- MgPb (space group Pmma), +1% uniaxial strain along [010]: DFT (PBEsol) volume 25 Å³ per atom
- Li3Au (space group Fm-3m): DFT (LDA) volume 14 Å³ per atom [experiment: volume = 15.64 Å³/atom (diffraction)]
- InAuO (space group Cmme): revPBE volume 22 Å³ per atom
- Ga4PN3 (space group P-43m), +2% biaxial strain in the (111) plane: GFN1-xTB (tight binding) volume 16 Å³ per atom
- Zn2SeTe (space group P-6m2): DFT (PBE) density of states within about 0.2 eV of the Fermi level 0.224 states/eV per atom, mean Fermi velocity 5.109 10⁵ m/s
- CuCoPtNi (space group Pmmm): DFT (PBEsol) density of states within about 0.2 eV of the Fermi level 1.365 states/eV per atom, spin polarisation near the Fermi level -65.39 %, largest spin moment on one atom 1.795 μB
- TiSi2-type titanium digermanide: optB86b-vdW density of states within about 0.2 eV of the Fermi level 0.362 states/eV per atom
- PtNi3Ga4 (space group R3), under biaxial strain of +1.5% in the (0001) plane: PET-MAD-S 1.6 (machine-learned potential) volume 13 Å³ per atom
- rock-salt tantalum mononitride: DFT (PBEsol) mean Fermi velocity 10.31 10⁵ m/s
- t-hafnia, under biaxial strain of +3% in the (110) plane, other dimensions fixed: DFT (PBE) lowest optical phonon at the zone centre (negative if imaginary) -62.11 cm⁻¹, mean electronic relative permittivity 4.973 [experiment: unstrained HfO2 (phase not stated): electronic permittivity = 4 (refractive index squared)]
- SnGe3Si2N8 (space group Pm), under uniaxial strain of +1.6% in the [010] direction: DFT (PBEsol) (remark: doubtful) hole mass (harmonic mean over directions) 1.788 m_e
- wurtzite GaAs (space group P63mc): DFT (r2SCAN) shear modulus (Hill average) 47.14 GPa, Young's modulus (Hill average) 116.1 GPa, energy relative to the zinc blende structure 11.38 meV/atom, Poisson's ratio (Hill average) 0.231, Vickers hardness (empirical estimate) 7.118 GPa [experiment: GaAs (F-43m): shear modulus = 46.6 GPa, Vickers hardness = 6.8 GPa (load 0.5 N, 295 K); GaAs (sphalerite, F-43m): Poisson's ratio = 0.29; GaAs (zincblende, F-43m): Young's modulus = 120 GPa]
- Ag3Cu3Sn2 (space group Amm2), under uniaxial strain of +1% in the [010] direction: DFT (PBE) longest distance from Sn to its first shell of neighbours 3.291 Å, mean transverse strain -0.349 %
- Sn3HfTi2O9 (space group Cmmm), at 2 GPa: DFT (LDA) lattice constant a 5.566 Å, lattice constant b 16.72 Å, lattice constant c 3.937 Å, density 7.019 g/cm³, mean distance to the nearest neighbour 2.024 Å, mean distance from the Sn site to its 12 nearest neighbours 2.790 Å
- Mg7S6Se (space group Imm2): DFT (PBEsol) formation energy -1.4 eV per atom
- Hf2ZrVSe8 (space group P-3m1), +2% biaxial strain in the (0001) plane: DFT (LDA) density of states within about 0.4 eV of the Fermi level 0.356 states/eV per atom, spin polarisation near the Fermi level 52.50 %, largest spin moment on one atom 1.254 μB